[GFN1-xTB (tight binding)] Ge7Si5C2 (No. 160), Ge-site P (site 7 of 7), 4.76% P substitution: D(E) averaged from about 0.4 eV below to about 0.4 eV above E_F = 0.161 states/eV per atom
[r2SCAN] Sr2SnO2S2 (C2/m), (010) surface, 3.8 Å film: specific surface energy = 0.6 J m-2
[LDA] SrMgZn (P-6m2) (remark: doubtful: it includes the strain energy of another functional's geometry): formation energy per atom = -0.1 eV per atom
[HSE06] La2MoO6 (No. 14), Mo-site Nb, sublattice concentration 1/4: theoretical largest E_g near the Fermi energy = 2.982 eV, theoretical highest occupied to lowest unoccupied eigenvalue gap = 0.860 eV, total magnetic moment per cell = 1 μ_B, maximum spin magnetic moment on a single atom = 0.293 μ_B; vs expt.: undoped La2MoO6 (I-42m): band gap = 3.65 eV (powder, absorption edge from reflection spectrum)
[r2SCAN] Co2AlSi2 (No. 164), Al-site Li, 25% Li substitution: D(E) averaged from about 0.4 eV below to about 0.4 eV above E_F = 0.452 states/eV per atom
[AM05] AgBC4N4 (No. 215), N-site Se, sublattice concentration 1/16: total magnetic moment per cell = 1 μ_B, maximum spin magnetic moment on a single atom = 0.338 μ_B
[HSE06] Pt2B (P63/mmc), Br substituting for B, 1 in 8: substitutional energy = 4.3 eV
[HSE06] PdZn5, film, in (010) orientation,, thickness ~12 Å, Cd replacing the outermost Zn atoms: theoretical energy band gap = 0.0 eV
[WC] ZnHgSSe (Cc) (remark: doubtful: it includes the strain energy of another functional's geometry): ΔH_mix relative to Hg2SSe (I-42d) and Zn2SSe (I-42d) = 6.612 meV/atom
[HSE06] Y3Cu4Si4 (No. 12), Y-site Gd (12-fold site), sublattice concentration 1/9: D(E) averaged from about 0.4 eV below to about 0.4 eV above E_F = 0.181 states/eV per atom, DOS spin polarization near E_F = -1.27 %, total magnetic moment per cell = 7.067 μ_B, maximum spin magnetic moment on a single atom = 7.106 μ_B
[r2SCAN] ZrPtIn5 (No. 123), neutral In interstitial, 28-atom supercell: D(E) averaged from about 0.4 eV below to about 0.4 eV above E_F = 0.452 states/eV per atom
[r2SCAN+D3(BJ)] Hf2ZrTiSe8 (No. 12): theoretical energy band gap = 0.3 eV
[r2SCAN] Ti3In (1 1 1) (No. 221), 9.5 Å thick: electron work function = 4.4 eV
[optB88-vdW] L12 Pt3Ag (No. 221): D(E) averaged from about 0.4 eV below to about 0.4 eV above E_F = 0.878 states/eV per atom
[r2SCAN+rVV10+SOC] Ga5PAs3Sb (R3m) (remark: doubtful: it includes the strain energy of another functional's geometry): formation energy per atom = -0.4 eV per atom
[PBEsol] Pt4Au, (101) film, about 10 Å thick ({531} on the underlying cubic axes), with Ni for the outermost Pt: avg. NN distance r_NN = 2.562 Å, vertical height h between the lowest and highest atoms = 8.384 Å, nearest-neighbour separation between a substitutional atom and the host film = 2.429 Å
[PBEsol] Mg4ZnCd5Se8Te2 (No. 8): average electron effective mass = 0.10 m_0
[LDA] CaPS3, neutral Ca vacancy in a sheet, relative to the pure elements, supercell of 40 atoms (remark: doubtful: it includes the strain energy of another functional's geometry): E_f = 7.1 eV
[PBEsol] CaPb (1 1 0) (No. 123), 20.1 Å thick: electron work function = 3.1 eV
[PET-OMat-S (machine-learned potential)] AgCuNiSn (No. 11), neutral Cu vacancy, relative to the pure elements, supercell of 32 atoms: E_f = 0.0 eV
[r2SCAN] Mo3Zn2N (P4132), (001) surface, 6.7 Å film: avg. NN distance r_NN = 2.192 Å, vertical distance between the film's topmost and bottommost nuclei = 5.894 Å, minimum interatomic distance = 1.953 Å
[PBEsol] HfAu5 (1 0 0) (No. 12), 17.6 Å thick: specific surface energy = 1.3 J m-2
[HSE06] MnFeAs (10-10) (No. 189), 5.4 Å thick: net magnetic moment μ = 2.3 Bohr magnetons per atom
[SevenNet-l3i5 (machine-learned potential)] SrAuBi (No. 216): polycrystalline longitudinal sound velocity = 2.413 km/s, polycrystalline transverse sound velocity = 0.674 km/s, θ_D^el = 72.92 K
[r2SCAN+rVV10] Pt3NiO8 (No. 166), freestanding sheet, 2-layer slab: cleaving energy = 0.4 J m-2
[LDA] CeTiGe (No. 129) (remark: doubtful: it includes the strain energy of another functional's geometry): formation energy per atom = -0.6 eV per atom
[HSE06] Hf2Nb3TiC6 (1 0 0) (No. 12), 9.5 Å thick (remark: doubtful: it includes the strain energy of another functional's geometry): specific surface energy = 3.7 J m-2
[LDA] BaSnCuSe3, film, in (001) orientation,, thickness ≈ 9 Å, indices referred to the ordered cell: electron work function = 5.0 eV
[SCAN+rVV10] epsilon-FeSi (No. 198), Fe-site Rh, sublattice concentration 1/32 (remark: doubtful: it includes the strain energy of another functional's geometry): substitutional energy = -0.3 eV
[r2SCAN] Cs2Fe2TeI7 (No. 1), close dopant pair (remark: not the ground state): total magnetic moment per cell = 20 μ_B, maximum spin magnetic moment on a single atom = 3.688 μ_B
[HSE06] Cu3AgHf2P4 (No. 8): D(E) averaged from about 0.4 eV below to about 0.4 eV above E_F = 0.082 states/eV per atom
[PBEsol] AuIn8 (1 0 0) (No. 139), 4.9 Å thick (remark: doubtful): D(E) averaged from about 0.2 eV below to about 0.2 eV above E_F = 0.737 states/eV per atom